First-principles data

Q: What does MACE-MPA-0 (machine-learned potential) give for trigonal CuNiCo in P3m1, trigonal?
A: The atomic volume is 11 Å3/atom.

Q: What does PET-OMAD-S (machine-learned potential) give for monoclinic GaIn₃N₃As in Cm, monoclinic?
A: The atomic volume is 17 Å3/atom.

Task: estimate the PBEsol result for orthorhombic ZnMgSiO₄ in Imma, orthorhombic.
Answer: atomic volume 10 Å3/atom

Q: What does GFN1-xTB (tight binding) give for SnGe3 in P3m1?
A: The atomic volume is 26 Å3/atom.

Q: What does MACE-MPA-0 (machine-learned potential) give for rhombohedral GaBiO₃ in R3c, rhombohedral?
A: The atomic volume is 13 Å3/atom.

Task: estimate the LDA result for monoclinic Re₄KRbAs₄ in C2/m, monoclinic.
Answer: atomic volume 21 Å3/atom

Q: What does PET-OMat-S (machine-learned potential) give for HfZr5N6 in C2/m?
A: The atomic volume is 12 Å3/atom.

Task: estimate the LAK result for cubic AlSb in F-43m, cubic.
Answer: atomic volume 31 Å3/atom
In experiments on it, the volume is 28.86 Å³/atom (diffraction).

Task: estimate the PBEsol result for orthorhombic BiAl₂Ni₁₂Sb in Fmm2, orthorhombic.
Answer: atomic volume 12 Å3/atom

Task: estimate the MACE-MPA-0+D3(BJ) (machine-learned potential) result for monoclinic Ti₄N₄SO in Cm, monoclinic.
Answer: atomic volume 17 Å3/atom

Task: estimate the PBE result for SrCa5 in C2/m.
Answer: atomic volume 44 Å3/atom

Q: What does PET-OMat-S (machine-learned potential) give for cubic GaFe₃N in Pm-3m, cubic?
A: The atomic volume is 10 Å3/atom.